Calculated properties

ordered Zn0.5Cd0.5CsF3 in P4/mmm, 3 GPa by DFT-HSE06 -> a-axis lattice constant 4.352 angstrom, c-axis lattice parameter 8.575 angstrom, mass per unit volume 5.701 g/cm3, ⟨d_NN⟩ 2.283 angstrom, average Cs-site bond length (12 nearest neighbors) 3.063 angstrom
ordered In0.75Al0.25P0.5Sb0.5 in Amm2, -2% strain applied along the [100] axis by DFT-r2SCAN -> a-axis lattice constant 4.259 angstrom, b 8.620 angstrom, c-axis lattice parameter 12.40 angstrom, mass per unit volume 4.939 g/cm3, ⟨d_NN⟩ 2.565 angstrom, minimum distance from P to its nearest neighbors 2.442 angstrom
LiIn5S4Se4 in P-42m, +2% strain applied along the [110] axis by DFT-r2SCAN -> a-axis lattice constant 5.760 angstrom, c-axis lattice parameter 11.46 angstrom, mass per unit volume 4.480 g/cm3, ⟨d_NN⟩ 2.503 angstrom, minimum distance from Li to its nearest neighbors 2.441 angstrom, distance from Li to its farthest first-shell neighbor 2.445 angstrom
Ga4Al2N5P in Cm, 4 GPa by DFT-r2SCAN -> a-axis lattice constant 12.05 angstrom, b 3.247 angstrom, c-axis lattice parameter 7.714 angstrom, mass per unit volume 4.945 g/cm3, ⟨d_NN⟩ 1.948 angstrom, minimum distance from P to its nearest neighbors 2.187 angstrom
Br in C2/m by r2SCAN+D3(BJ) -> a-axis lattice constant 7.062 angstrom, b 4.055 angstrom, c-axis lattice parameter 5.255 angstrom, mass per unit volume 3.932 g/cm3, ⟨d_NN⟩ 2.319 angstrom, lattice angle β of the conventional cell 116.2 deg; vs experiment: Br2 (orthorhombic, Cmce): density = 4.1 g/cm³
Y4BiSb3 in Cmmm by DFT-r2SCAN -> a-axis lattice constant 8.827 angstrom, b 12.48 angstrom, c-axis lattice parameter 4.408 angstrom, mass per unit volume 6.359 g/cm3, ⟨d_NN⟩ 3.109 angstrom, minimum distance from Sb to its nearest neighbors 3.099 angstrom
magnesium aluminum oxide spinel, +1.5% strain applied along the [111] axis by DFT-HSE06 -> a-axis lattice constant 8.104 angstrom, mass per unit volume 3.552 g/cm3, ⟨d_NN⟩ 1.923 angstrom, minimum distance from Al to its nearest neighbors 1.915 angstrom, distance from Al to its farthest first-shell neighbor 1.925 angstrom, mean ε_trans -0.288 %; vs experiment: unstrained MgAl2O4 (spinel, Fd-3m): a = 8.102 Å, density = 3.58 g/cm³ (transparent ceramic)
SeO2 (selenium(IV) oxide) in Pmc21, +2% biaxial strain parallel to (010) by HSE06+D3 -> a-axis lattice constant 5.172 angstrom, b 4.453 angstrom, mass per unit volume 4.021 g/cm3, ⟨d_NN⟩ 1.676 angstrom, minimum distance from O to its nearest neighbors 1.615 angstrom, distance from O to its farthest first-shell neighbor 1.797 angstrom; vs experiment: unstrained SeO2 (downeyite, P42/mbc): density = 4.15 g/cm³
beta-Li3PO4 in Pmn21, -1% uniaxial strain along [100] by DFT-PBEsol -> a-axis lattice constant 6.036 angstrom, b 5.247 angstrom, c-axis lattice parameter 4.853 angstrom, mass per unit volume 2.502 g/cm3, ⟨d_NN⟩ 1.692 angstrom, minimum distance from P to its nearest neighbors 1.551 angstrom; vs experiment: Li3PO4 (Pmn21): a = 6.13, c = 4.87 Å (powder X-ray diffraction, on the paper's own axes); unstrained Li3PO4 (lithiophosphate, Pmn21): density = 2.46 g/cm³ (measured specific gravity)
CdMn3Se2Te2 in R3m, 2 GPa by DFT-r2SCAN (remark: not the ground state) -> a-axis lattice constant 4.324 angstrom, c-axis lattice parameter 42.33 angstrom, mass per unit volume 5.017 g/cm3, ⟨d_NN⟩ 2.600 angstrom
Sc2TiAs3 in I4/mmm by DFT-r2SCAN -> a-axis lattice constant 3.804 angstrom, c-axis lattice parameter 16.08 angstrom, mass per unit volume 5.174 g/cm3, ⟨d_NN⟩ 2.649 angstrom
Fe4NiGa2 in R-3m, -1.5% biaxial strain parallel to (0001) by DFT-PBEsol -> a-axis lattice constant 3.946 angstrom, c-axis lattice parameter 17.71 angstrom, mass per unit volume 8.793 g/cm3, ⟨d_NN⟩ 2.411 angstrom, minimum distance from Fe to its nearest neighbors 2.380 angstrom, distance from Fe to its farthest first-shell neighbor 2.880 angstrom